Simulation summary

With rSCAN, we obtain for sulfur (P3₁21, trigonal) a cell volume per atom of 27 Å³ per atom. In the lab, S (Fddd) shows a volume of 26.15 Å³/atom (293 K, diffraction).
Calculations on ZrPbSn₂O₆ (Fm3̄m, cubic) with GGA-PBEsol (remark: without LO-TO splitting) yield a maximum zone-center phonon frequency (no LO-TO splitting) of 800 cm-1.
With r²SCAN, we obtain for GaAlO3 (R3c) a calculated Eg (direct) of 4.421 eV. Experimentally, GaAlO3 (alloy, R-3c) has a band gap of 6.45 eV (film, XPS energy-loss onset).
Calculations on Hg₃Pb₂S₅ (I4̄m2, tetragonal) (under biaxial strain of -2% in the (001) plane) with GGA-PBE yield a calculated Eg (direct) of 0.578 eV.
With r2SCAN+rVV10, we obtain for fcc rhodium a N(E) within ~0.2 eV of EF of 1.230 states/eV per atom, an average electron speed at the Fermi level of 6.395 10⁵ m/s, a VRH shear modulus G of 170.4 GPa, a modulus of elasticity (Hill average) of 428.2 GPa, a C11 of 463.7 GPa and a C12 of 207.7 GPa. In the lab, it shows a shear modulus of 150 GPa (fcc), a Young's modulus of 378.93 GPa (polycrystal, 298 K), a C11 of 413 GPa (single crystal) and a C12 of 193.5 GPa (single crystal, 300 K).
With LDA, we obtain for Pb₂CGe (P3m1, trigonal) (remark: doubtful) a N(E) within ~0.2 eV of EF of 0.341 states/eV per atom and an average electron speed at the Fermi level of 4.352 10⁵ m/s.
With GGA-PBEsol, we obtain for zincblende magnesium sulfide a total (electronic + ionic) dielectric constant of 7. When MgS (rock salt, Fm-3m) is measured, the static permittivity is 11.
With HSE06@PBE, we obtain for AlGa₂Sb₃ (P3m1, trigonal) a calculated band gap Eg of 1.1 eV.